Simulation summary

Nb2MoRu (Fm-3m) was studied in r²SCAN, where its volume equals 16 Å³ per atom. monoclinic CoNbTe2 (P2_1/c) was studied in r2SCAN+rVV10, where its volume equals 23 Å³ per atom. As measured, it has a volume of 22.37 Å³/atom (298 K, diffraction). hexagonal LaNbSi3 (P6_3/mmc) was studied in r²SCAN, where its volume equals 20 Å³ per atom. MnTi2O5 (Cmcm) was studied in r2SCAN+U, where its volume equals 12 Å³ per atom. monoclinic As4S4 (C2/c) was studied in r2SCAN+D4, where its volume equals 25 Å³ per atom. In experiments on it, the volume is 25.21 Å³/atom (diffraction). Within r²SCAN, hexagonal La3Ni2In3 (P-62m) is found to have a volume of 25 Å³ per atom. Within r2SCAN+rVV10, ScSbS4 (P-1) is found to have a volume of 24 Å³ per atom. tetragonal AlSbO4 (I-4) was studied in r²SCAN, where its volume equals 19 Å³ per atom. Within r²SCAN, orthorhombic LiLa4CuO8 (Cmmm) is found to have a volume of 13 Å³ per atom. In experiments on it, the volume is 12.96 Å³/atom (diffraction). Within r²SCAN, tetragonal ScRu2Si2 (I4/mmm) is found to have a volume of 16 Å³ per atom. Within r²SCAN, B2 ScCd (Pm-3m) is found to have a volume of 22 Å³ per atom. bixbyite-type Tm2S3 was studied in r²SCAN, where its volume equals 24 Å³ per atom. When it is measured, the volume is 24.35 Å³/atom (diffraction). tetragonal Cr3PdN (P-4m2) was studied in r²SCAN, where its volume equals 13 Å³ per atom. Within r²SCAN, rhombohedral Na3(BH4)2 (R-3m) is found to have a volume of 12 Å³ per atom. Li5Zr3S8 (R-3m) was studied in r²SCAN, where its volume equals 18 Å³ per atom. Within r2SCAN+U, triclinic Cu3MgV4O14 (P1) is found to have a volume of 13 Å³ per atom. monoclinic Ti6CN3 (P2_1/m) was studied in r²SCAN, where its volume equals 11 Å³ per atom. Within r²SCAN, ilmenite-type MgSiO3 is found to have a volume of 9 Å³ per atom. Experimentally, MgSiO3 (R-3) has a volume of 8.75 Å³/atom (diffraction). Al2VTe4 (P-3m1) was studied in r2SCAN+rVV10, where its volume equals 30 Å³ per atom. Within r²SCAN, cubic ZrPtSn (F-43m) is found to have a volume of 22 Å³ per atom. Within r2SCAN+U, rhombohedral Mo2O3 (R-3c) is found to have a volume of 12 Å³ per atom. Within r²SCAN, monoclinic Pd5Se2 (C2/c) is found to have a volume of 16 Å³ per atom. orthorhombic TaFeSi2 (Pbam) was studied in r²SCAN, where its volume equals 13 Å³ per atom. Within r²SCAN, tetragonal LaScSi (I4/mmm) is found to have a volume of 26 Å³ per atom. MgFePt6 (Fm-3m) was studied in r²SCAN, where its volume equals 15 Å³ per atom. tetragonal TaMn2Al5 (I4/mmm) was studied in r²SCAN, where its volume equals 15 Å³ per atom. Within r²SCAN, orthorhombic Mg2NiH4 (Imm2) is found to have a volume of 9 Å³ per atom. As measured, Mg2NiH4 (C2/m) has a volume of 9.81 Å³/atom (diffraction). Within r²SCAN, monoclinic Hf5NbC6 (C2/m) is found to have a volume of 12 Å³ per atom. Within r2SCAN+rVV10, monoclinic Cu2CdGeSe3S (Cm) is found to have a volume of 22 Å³ per atom. Within r2SCAN+U, beta-Ni2P2O7 is found to have a volume of 11 Å³ per atom. In the lab, Ni2P2O7 (P21/c) shows a volume of 10.71 Å³/atom (diffraction). Within r²SCAN, monoclinic Y4Ga2O9 (P2_1/c) is found to have a volume of 14 Å³ per atom. Within r²SCAN, monoclinic Al4TiO8 (C2/m) is found to have a volume of 10 Å³ per atom.